Calculated properties

With GGA-PBEsol, we obtain for In2CoAu [P3m1] (remark: doubtful) a ⟨v_F⟩ of 2.767 10⁵ m/s.
Calculations on ordered Mg0.2Hg0.2Zn0.6Se [Imm2] with PET-MAD-S 1.6 (machine-learned potential) yield a lowest ω_opt(Γ) (< 0 if imaginary) of 26.86 cm^-1.
Calculations on ordered W1.5Mo0.5CuGa5 [P4/mmm] with PET-OMat-S (machine-learned potential) yield an elastic constant C44 of 70.80 GPa, a Hill-averaged Poisson ratio of 0.261, a longitudinal sound speed in the polycrystalline material of 4.944 km/s, a transverse sound velocity v_t of the polycrystalline aggregate of 2.811 km/s and a Θ_D (elastic) of 377.1 K.
Calculations on WAs2 (tungsten diarsenide) [I4/mcm] with GGA-PBEsol yield an incompressibility of 175 GPa.
Calculations on Ta2Re2S3Te5 [P3m1] with rVV10 yield an E_f of -0.20 eV/atom.
With BLYP+D3(BJ), we obtain for Zn3SSeTe [Imm2] a hole effective mass m_h* harmonically averaged over directions of 0.248 m0, a G_VRH of 23.23 GPa, a Young's modulus (Voigt–Reuss–Hill average) of 61.33 GPa, a Hill-averaged Poisson ratio of 0.320 and a longitudinal sound speed in the polycrystalline material of 4.165 km/s.
With MS1, we obtain for TiGe [P213] an average volume per atom of 16.2 A^3/atom.
With r2SCAN+D3(BJ), we obtain for C24H15BiF6O8S8 [P-1] (remark: without LO-TO splitting) a maximum zone-center phonon frequency (no LO-TO splitting) of 3216 cm^-1.
With GGA-PBEsol, we obtain for ordered Ga0.2Al0.8As0.8Sb0.2 [Imm2] (+0.75% (001) biaxial strain) an electron effective mass of 0.12 m0.
Calculations on Cd3Zn2Se3Te2 [R3m] with HSE yield a theoretical band gap of 0.00 eV.
With GGA-PBEsol, we obtain for V4N [Pm-3m] (-1% (110) biaxial strain) a theoretical band gap of 0.00 eV.
With r²SCAN, we obtain for ordered AlAs0.25Sb0.75 [Pmm2] a ΔE relative to the I-42m configuration of 4.076 meV atom⁻¹.
Calculations on AlGa2ZnBa [I-4m2] with DFT-LDA yield a mean density of states in a window of roughly ±0.2 eV centred on E_F of 0.345 states/eV per atom.
With PBEsol+U, we obtain for CrLaCl2F4 [I4/mmm] (spins antiparallel between neighbouring (101) planes) a theoretical band gap of 2.44 eV.
Calculations on GeSe2 (germanium(IV) selenide) [P3121] with r²SCAN yield a hole effective mass m_h* harmonically averaged over directions of 0.825 m0.
Calculations on GaBaO3 [Pm-3m] with TPSS yield an E_f of -2.01 eV/atom.
Calculations on PdIn2SnO6 [R3] with PBEsol+DMFT yield a largest lasting magnetic moment of any d shell in the paramagnetic regime of 1.672 μB and a largest instantaneous d-electron local moment of 1.755 μB.
Calculations on ordered In0.75Ga0.25As0.5Sb0.5 [Amm2] (+2% biaxial (010) strain at constant perpendicular cell length) with r2SCANh yield a theoretical band gap of 0.24 eV.
As measured, C10H8 (P21/c) at ambient pressure has a band gap of 5.0 eV (lower end of the quoted range of measured gaps). Calculations on naphthalene (C10H8) (P = 1.5 GPa) with DD-RSH-CAM yield a theoretical band gap of 5.05 eV.
Calculations on IrLa2Ba [R-3m] (+1% (0001) biaxial strain) with PET-OMat-S (machine-learned potential) yield an E(ε) − E(0) of 1.393 meV atom⁻¹ and a mean biaxial stress (tension positive) of 0.538 GPa.
With MS-PBEl, we obtain for HfZr2S2Se4 [P3m1] (in the unit cell of Zr2TiS2Se4) a theoretical band gap of 0.29 eV.
With r²SCAN, we obtain for ordered Cd0.25Hg0.75Te [I-42m] (-2% (100) biaxial strain) a unit-cell parameter c of 12.88 Å, a ρ of 7.268 g/cm3, a mean NN distance of 2.831 Å, a shortest Hg nearest-neighbour distance of 2.834 Å, a maximum first-shell Hg–neighbour separation r_max of 2.837 Å and a lattice strain perpendicular to the (100) planes of 2.729 %.
With SOGGA11, we obtain for C6H2Br2N2O [P212121] (P = 2 GPa) a theoretical direct band gap of 1.929 eV.
With PET-OMat-S (machine-learned potential), we obtain for Ni3Pt2Ru3Mn2 [P4/mmm] a G_VRH of 85.27 GPa, a Young's modulus (Voigt–Reuss–Hill average) of 225.9 GPa, an elastic constant C11 of 333.6 GPa, an elastic constant C12 of 120.9 GPa, an elastic constant C13 of 188.5 GPa and an elastic constant C33 of 267.9 GPa.
With HSE, we obtain for MoNb4Si3C8 [P3m1] (+1.6% biaxial (0001) strain at constant perpendicular cell length) (remark: doubtful: the average over energy may be far from the value at the Fermi level itself, and can even change the other way) a mean density of states in a window of roughly ±0.4 eV centred on E_F of 0.342 states/eV per atom.
Measurements on unstrained GaCuSr2O3S (P4/nmm) find a band gap of 2.43 eV (powder, diffuse reflectance). Calculations on GaCuSr2O3S [P4/nmm] (shear strain of +5.4% between the [001] and [110] directions) with r²SCAN yield a theoretical band gap of 1.14 eV.
With HSE, we obtain for Cu3Rh5 [Cmmm] a Θ_D (elastic) of 395.1 K.
Experimentally, MgS (Fm-3m) has a formation enthalpy of -347 kJ/mol (298 K). Calculations on NiAs-type magnesium monosulfide with r2SCAN-L yield an E_f of -1.59 eV/atom.
Calculations on Al2IrMn2B2 [Cmmm] with OFR2 yield a magnetic moment per atom of 0.16 μB per atom.
With DFT-LDA, we obtain for Ta2B (ditantalum boride) [I4/mcm] (+3% (001) biaxial strain) a mean density of states in a window of roughly ±0.2 eV centred on E_F of 0.498 states/eV per atom, an E(ε) − E(0) of 36.80 meV atom⁻¹ and a mean biaxial stress (tension positive) of 14.24 GPa.
In experiments on unstrained Co (phase not stated), the ordered moment is 1.71 μB (for Co, net of 3d and 4s parts, neutron diffraction). With HSE, we obtain for ε-cobalt metal [P4132] (-1.5% (110) biaxial strain) a mean density of states in a window of roughly ±0.4 eV centred on E_F of 0.321 states/eV per atom, a spin polarization ratio near the Fermi energy of -41.75 % and a largest atomic spin magnetic moment of 2.047 μB.
With GGA-PBEsol, we obtain for B5AlN4P2 [R3] a theoretical direct band gap of 2.416 eV.